Simulation summary

Compound	Space group	Case	Method	Remark	Result	experimental value
(1 1 1)-oriented cubic Fe$_3$Ge surface	Pm-3m	slab thickness = 10.5 Å	PBE	-	DOS within ~0.2 eV of E$_F$ 0.605 states/eV per atom; spin polarization near the Fermi level -45.91 %; largest atomic spin magnetic moment 2.335 μB	-
(10-10)-oriented trigonal Pb$_6$SeTe$_5$ surface	P-3m1	slab thickness = 7.8 Å	PBEsol	-	E$_{vac}$ − E$_{CBM}$ 4.15 eV	-
(1 1 0)-oriented cubic LaH$_3$ surface	-	slab thickness = 9.8 Å	PET-OMAD-S (machine-learned potential)	-	specific surface energy -0.33 J/m²	-
monoclinic Sc$_5$In$_2$N$_7$	C2/m	-	PBEsol	-	calculated largest spacing between adjacent energy levels near the Fermi level 0.841 eV; calculated gap between the highest occupied and lowest unoccupied levels 0.841 eV	-
(11-20)-oriented rhombohedral In$_4$AlPAs$_4$ surface	R3m	slab thickness = 6.4 Å	PBE	-	E$_{vac}$ − E$_{CBM}$ 4.49 eV	-
(1 0 0)-oriented tetragonal KLaTi$_2$O$_6$ surface	I-42m	slab thickness = 5.5 Å	PBEsol	-	ionisation energy 5.15 eV	-
orthorhombic ordered Ge$_{0.25}$Si$_{0.75}$O$_2$	Cmmm	neutral Ge on the Si site (GeSi) (site 1 of 2), supercell of 24 atoms	LDA	-	calculated largest spacing between adjacent energy levels near the Fermi level 3.537 eV; calculated gap between the highest occupied and lowest unoccupied levels 3.537 eV	-
(1 0 0)-oriented tetragonal BaZnAsF surface	P4/nmm	slab thickness = 8.4 Å	PBE	-	E$_{vac}$ − E$_{CBM}$ 2.56 eV	-
Sc$_2$GaN$_3$	-	(10-10) thin film, approximately 8 Å thick, {211} in cubic notation, with aluminum replacing the outermost scandium	PBEsol	-	E$_{vac}$ − E$_{CBM}$ 4.65 eV	-
H4Pb2CuO4Cl2	P4mm	-	PBE+U	-	net spin moment 0.08 Bohr magnetons per atom	-
hcp Gd	-	-	RPBE	doubtful	DOS within ~0.2 eV of E$_F$ 0.881 states/eV per atom; spin polarization near the Fermi level -17.05 %	-
monoclinic MgPb$_4$SnSe$_2$S$_4$	Pm	-	PBE	-	mean atomic volume 26.3 Å³/atom	-
tetragonal Na$_2$HgO$_2$	I4/mmm	substitutional Cd impurity at the Na site (CdNa), 1 out of 10	AM05	-	calculated largest spacing between adjacent energy levels near the Fermi level 1.123 eV; calculated gap between the highest occupied and lowest unoccupied levels 0.000 eV	-
3R-MoSe$_2$	R3m	-	PBE+D3(BJ)	-	electron band mass 0.56 m_0	MoSe2 (1H monolayer, P63/mmc): electron mass = 0.8 m_e (monolayer, temperature dependence of Shubnikov-de Haas oscillation amplitude)
trigonal ordered WSe$_{1.75}$Te$_{0.25}$	P3m1	neutral Se vacancy (VSe) (site 5 of 7), relative to the pure elements, supercell of 36 atoms	PBE	doubtful: it includes the strain energy of another functional's geometry	formation energy E$_f$ 2.58 eV	-
(1 0 0)-oriented orthorhombic ordered Sn$_{0.5}$Ge$_{0.5}$ surface	Fmmm	slab thickness = 5.5 Å	MS2	-	vacuum work function 4.12 eV	-